DFT results

When Mn2Fe2Pt3 (space group Imm2) is calculated with DFT-r2SCAN (remark: doubtful: it relaxed to a cell whose proportions differ from the given one's by over 8%), the volume is 14.4 Å^3/atom.
Measurements on BiSbO4 (C2/c) find a volume of 12.86 Å³/atom (293 K, diffraction). We ran SCAN on bismuth antimonate (space group No. 65) and found that its volume is 14.2 Å^3/atom.
When Hf3TiO8 (space group Pmmm) (at 3 GPa) is calculated with PET-OMAD-S (machine-learned potential), the volume is 10.1 Å^3/atom.
When Ti2Rh2Co2ZnAl (space group P-4m2) (P-4m2 order with 100% unlike pairs) is calculated with DFT-PBEsol, the volume is 12.8 Å^3/atom.
When AuAlSe2 (space group No. 122) is calculated with AM05, the volume is 24.4 Å^3/atom.
We ran DFT-HSE06 on HfV5Cr2 (space group I4/mmm) and found that its volume is 13.5 Å^3/atom.
When Ag2Zn3Ga3 (space group No. 155) is calculated with PET-OMAD-S (machine-learned potential), the volume is 15.8 Å^3/atom.
When BaPdAgBiSb (space group No. 28) (at 6 GPa) is calculated with DFT-PBEsol, the volume is 23.9 Å^3/atom.
In the lab, C2N2Se (Pbca) at ambient pressure shows a volume of 20.38 Å³/atom (diffraction). When C2N2Se (space group No. 64) (at 6 GPa) is calculated with SCAN+rVV10, the volume is 15.5 Å^3/atom.
When TaNi2B4 (space group No. 71) is calculated with SOGGA, the volume is 8.5 Å^3/atom.
We ran PET-OMat-S (machine-learned potential) on Ca2LaInS4 (space group No. 10) (+1.2% (001) biaxial strain) and found that its volume is 26.1 Å^3/atom.
We ran DFT-PBEsol on Pt4CuAl3 (space group No. 47) (at 1.5 GPa) and found that its volume is 13.8 Å^3/atom.
When C18H14N2O2Te2 (space group P21/c) is calculated with r2SCAN+D3(BJ), the volume is 10.6 Å^3/atom.
When TiSnS2Se2 (space group No. 8) (uniaxial strain ε = -1.6% along [010]) is calculated with rev-vdW-DF2, the volume is 23.2 Å^3/atom.
When Ti6Fe5Al (space group No. 71) (at 4 GPa) is calculated with EAM (force field), the volume is 14.1 Å^3/atom.
In experiments on C8H12N4 (P-1), the volume is 9.86 Å³/atom (183 K, diffraction). We ran r2SCAN+D3(BJ) on C8H12N4 (space group No. 2) (remark: doubtful) and found that its volume is 9.3 Å^3/atom.
When FeNi2Te4 (space group No. 12) is calculated with DFT-PBEsol, the volume is 19.2 Å^3/atom.
We ran DFT-PBEsol on Cu2ZnSnS3Se (space group No. 9) and found that its volume is 20.3 Å^3/atom.
When Sc5PdSi4 (space group No. 123) is calculated with vdW-DF2, the volume is 19.1 Å^3/atom.
When MnNi2Al3 (space group No. 123) is calculated with DFT-PBEsol (remark: not the ground state), the volume is 12.0 Å^3/atom.
We ran PET-MAD-S 1.6+D3(BJ) (machine-learned potential) on C6H2Br4 (space group No. 14) and found that its volume is 17.5 Å^3/atom.
We ran DFT-r2SCAN on CuAg3Cd2Ge2S2Te6 (space group P1) (at 2 GPa) and found that its volume is 27.6 Å^3/atom.
When C4H10Se (space group No. 1) is calculated with PET-OMat-S+D3(BJ) (machine-learned potential), the volume is 9.5 Å^3/atom.
When Ba4Al6O12Te (space group No. 217) is calculated with DFT-HSE06, the volume is 19.2 Å^3/atom.